At the DD-r2SCANH with spin-orbit coupling level, monoclinic Cu4Al4MoO4(SO4)7 (Cm, no. 8) shows a computed band gap of 5.29 eV. According to r2SCANh, triclinic BiGa17O18(AsO4)6 (P1, no. 1) has a computed band gap of 3.09 eV. According to HSE06 hybrid DFT, rhombohedral Ca4HgSe5 (R3m, no. 160) has a computed band gap of 1.33 eV. At the HSE06 hybrid DFT level, MgZn4O5 (P3m1) shows a computed band gap of 2.74 eV. Experiment gives Zn0.8Mg0.2O (alloy, wurtzite, P63mc) an optical gap of 3.75 eV (film, 300 K, nominal composition, Mg fraction 0.1725 by EDX, Tauc plot of absorption). According to HSE06 hybrid DFT, monoclinic KYGeS4 (P21, no. 4) has a computed band gap of 3.52 eV. As measured, it has a band gap of 3.15 eV. At the DD-r2SCANH with spin-orbit coupling level, Mg4ZnSe5 (R3m) shows a computed band gap of 3.68 eV. At the HSE06 hybrid DFT level, trigonal BaMg2P2 (P-3m1, no. 164) shows a computed band gap of 1.78 eV. According to HSE06 hybrid DFT, tetragonal Cu2InAlS4 (I-42m, no. 121) has a computed band gap of 1.76 eV. At the DD-r2SCANH with spin-orbit coupling level, rhombohedral CaHfN2 (R-3m, no. 166) shows a computed band gap of 1.56 eV. According to HSE06 hybrid DFT, β-MgMoO4 has a computed band gap of 5.20 eV. Experimentally, it has a band gap of 4.97 eV (single crystal, optical absorption edge). According to r2SCANh, orthorhombic Dy2AlS (Cmcm, no. 63) (remark: 4f levels left out) has a computed band gap of 0.00 eV. According to HSE06 hybrid DFT, rhombohedral SrCeN2 (R-3m, no. 166) has a computed band gap of 2.12 eV.